Calculated properties

At the HSE06 level, TlSe-type TlInS2 (I4/mcm) shows a calculated Eg^dir of 1.49 eV. Experimentally, TlInS2 (monoclinic layered, C2/c) has a smallest direct gap of 2.28 eV (300 K, optical measurements).

According to HSE06, KAuTe (Cmcm) has a calculated Eg^dir of 1.79 eV.

At the HSE06 level, Sc3IF8 (I4mm) shows a calculated Eg^dir of 2.93 eV.

According to PBEsol, NaLi2Br3 (Cmc21) has a calculated Eg^dir of 4.30 eV.